First-principles data

| crystal | space group | functional | static dielectric constant ε_0 | lab value |
|---|---|---|---|---|
| La2MgO4 | Cmce | r2SCAN | 35 | - |
| CrGe2F6 | C2/c | r2SCAN+U+rVV10 and HSE06 | 7 | - |
| Ag(C2H6N2S)(CN) | P-1 | r2SCAN and r2SCAN+rVV10 | 5 | - |
| N2H10In2B2P4O18 | P-1 | r2SCAN | 6 | - |
| Rb2NiF6 (rubidium hexafluoronickelate(IV)) | Fm-3m | r2SCAN+U | 5 | - |
| Ta4CaO11 | P6_322 | r2SCAN | 38 | static permittivity 30 (in the basal plane, LCR meter) |
| LaFeAsO (lanthanum iron arsenide oxide) | P4/nmm | r2SCAN and PBEsol+U | 31 | - |
| cubic Hf3N4 | I-43d | r2SCAN | 41 | Hf3N4 (amorphous): static permittivity 30 (film, grown by atomic layer deposition) |
| GeB3 | Imma | r2SCAN | 12 | - |
| ZnKAs | P6_3/mmc | r2SCAN and r2SCAN+rVV10 | 12 | - |
| weberite-type cadmium pyroantimonate | - | r2SCAN | 18 | - |
| K2NiF4-type ZrBa2S4 | - | r2SCAN and r2SCAN+rVV10 | 37 | - |
| SrSn3S4 | Pm | r2SCAN and r2SCAN+rVV10 | 30 | - |
| Mg(BF4)2 | C2/m | r2SCAN and r2SCAN+rVV10 | 4 | - |
| pyrite-type MgTe2 | Pa-3 | r2SCAN and r2SCAN+rVV10 | 12 | - |
| TaZrScO6 | P4_2nm | r2SCAN | 35 | - |
| KLaSiC4N8 | P2_12_12 | r2SCAN | 7 | - |
| MoS2 (molybdenum(IV) sulfide) | P-6m2 | r2SCAN and r2SCAN+rVV10 | 10 | MoS2 (2H, P63/mmc): static permittivity 15.4 (in the basal plane, infrared reflectivity) |
| Bi2MgTiO6 | P1 | r2SCAN | 36 | - |
| Cu2MnAs2O8 | P-1 | r2SCAN+U and HSE06 | 17 | - |
| KNaZnO2 | C2/c | r2SCAN | 13 | - |
| CrInMgO4 | P4_122 | r2SCAN+U and HSE06 | 10 | - |
| TiSi2O6 | C2/c | r2SCAN | 9 | - |
| Ba3MnTa2O9 (barium manganese tantalate) | P-3m1 | r2SCAN+U and HSE06 | 37 | static permittivity 22 (perovskite, ceramic, at 11.4 GHz, annealed in N2) |
| CsSiB3O7 | Pna2_1 | r2SCAN | 5 | - |
| orthorhombic tin(II) fluoride | - | r2SCAN | 14 | - |
| NaYCO3F2 | Pnma | r2SCAN | 7 | - |
| VSc3O6 | R-3 | PBEsol+U | 15 | - |
| Sn2Hg3Ag4Se9 | P1 | r2SCAN and r2SCAN+rVV10 | 16 | - |
| Ba2OS | Pmn2_1 | r2SCAN and r2SCAN+rVV10 | 17 | - |
| CrCsF4 | P-62m | r2SCAN+U and HSE06 | 6 | - |
| FeMnS2 | P-4m2 | r2SCAN+U+rVV10 and HSE06 | 10 | - |